1. WMo₂Se₂Te₄ (P6̄m2): rVV10 (remark: without LO-TO splitting) highest zone-center phonon frequency 277 cm-1
2. Hf₄Mn (I4/m), at the lattice parameters of Ta₄Mn: r²SCAN density of states within about 0.2 eV of the Fermi level 0.834 states/eV per atom
3. FePd₂Cu (P4/mmm), -1.5% [001] uniaxial strain: MACE-MPA-0 (machine-learned potential) energy relative to the unstrained cell 0.835 meV/atom, uniaxial stress, positive in tension -1.243 GPa
4. rock-salt ScN (Fm-3m), +3% biaxial strain in the (110) plane: HSE06 volume 11.9 Å³/atom; vs experiment: unstrained ScN (Fm-3m): volume 11.39 Å³/atom (diffraction)
5. ordered Sn₀.₅Ge₀.₂₅Si₀.₂₅ (R3m): r²SCAN (remark: without LO-TO splitting) highest zone-center phonon frequency 368 cm-1
6. Y₄NS₃ (I4/mmm): BEEF-vdW density of states within about 0.2 eV of the Fermi level 0.376 states/eV per atom
7. lanthanum yttrium oxide (P3̄m1), +1% [0001] uniaxial strain: mBEEF calculated band gap 4.70 eV
8. PdCu (P6̄m2): HSE03 calculated band gap 0.00 eV; vs experiment: PdCu (Pm-3m): band gap 0 eV (metallic, no gap)